First-principles data

Fe3Co5 [Cmmm, no. 65] | OFR2 | average volume per atom 11.0 Å³ per atom
tetradymite-type Sb2Te2Se [R-3m, no. 166] | r²SCAN+rVV10 | average volume per atom 31.1 Å³ per atom; vs experiment: volume 30.32 Å³/atom (302 K, diffraction)
CuNi3O6 [P-1] | r²SCAN | average volume per atom 10.2 Å³ per atom
Ag2ZrTeO6 [R-3, no. 148] | HSE06 | average volume per atom 12.3 Å³ per atom
Ti3SiC2 [P63/mmc, no. 194] | r²SCAN | average volume per atom 12.0 Å³ per atom; vs experiment: volume 12.06 Å³/atom (diffraction)
K2MnGe3O8 [R3m] | HSE06 | average volume per atom 13.9 Å³ per atom
B2 MgAu [Pm-3m, no. 221] | r²SCAN | average volume per atom 17.5 Å³ per atom; vs experiment: volume 17.31 Å³/atom (diffraction)
Hf2NbTe2 [I4/mmm, no. 139] | vdW-DF3-opt2 | average volume per atom 23.6 Å³ per atom
K2P [R-3m] | r²SCAN | average volume per atom 31.0 Å³ per atom
FeAl2B2 [P4/mbm] | r²SCAN | average volume per atom 9.5 Å³ per atom
SbAsSe3 [P21/c] | r²SCAN+rVV10 | average volume per atom 27.5 Å³ per atom
NaPtPb2 [Cmcm, no. 63] | revTPSS | average volume per atom 24.7 Å³ per atom
Y(NO3)3 [P21/c, no. 14] | r²SCAN | average volume per atom 12.8 Å³ per atom
LiV2N3 [Cmcm, no. 63] | r²SCAN | average volume per atom 10.1 Å³ per atom
NbO [Pm-3m] | r²SCAN | average volume per atom 12.5 Å³ per atom; vs experiment: volume 12.44 Å³/atom (diffraction)
CsCl-type ThSb | r²SCAN | average volume per atom 29.1 Å³ per atom; vs experiment: ThSb (Fm-3m): volume 31.52 Å³/atom (diffraction)
Rb2GeTeO6 [Imma, no. 74] | r²SCAN | average volume per atom 14.0 Å³ per atom
AlPO4 [P21, no. 4] | r²SCAN | average volume per atom 15.3 Å³ per atom; vs experiment: AlPO4 (P3221): volume 12.88 Å³/atom (298 K, diffraction)
Ag2CuVTe4 [P-42m, no. 111] | r²SCAN+rVV10 | average volume per atom 29.1 Å³ per atom
LiPtBi [F-43m, no. 216] | r²SCAN | average volume per atom 21.1 Å³ per atom
Rh6Ga5 [Immm, no. 71] | r²SCAN | average volume per atom 14.1 Å³ per atom
Sr2Sn [Pnma, no. 62] | HSE06 | average volume per atom 38.4 Å³ per atom; vs experiment: volume 37.95 Å³/atom (diffraction)
Hf2NbFe8Al [R3m, no. 160] | r²SCAN | average volume per atom 13.8 Å³ per atom
LaMnRhSi2 [I-4m2, no. 119] | r²SCAN | average volume per atom 17.8 Å³ per atom
K3PO4 [Pnma, no. 62] | r²SCAN | average volume per atom 16.8 Å³ per atom
Na3AsS4 [P-421c, no. 114] | r²SCAN+rVV10 | average volume per atom 21.5 Å³ per atom
Cs2Al2O(PO4)2 [P-1, no. 2] | HSE06 | average volume per atom 17.2 Å³ per atom
CrNiAs2 [Pnnm, no. 58] | r²SCAN | average volume per atom 15.5 Å³ per atom
Ca6Mg7H26 [C2/m] | r²SCAN | average volume per atom 10.8 Å³ per atom
CaNi3 [R-3m] | r²SCAN | average volume per atom 14.2 Å³ per atom
Ga2SnSiS6 [Fdd2] | r²SCAN+rVV10 | average volume per atom 23.2 Å³ per atom
Hf2TiN [Immm, no. 71] | r²SCAN | average volume per atom 16.2 Å³ per atom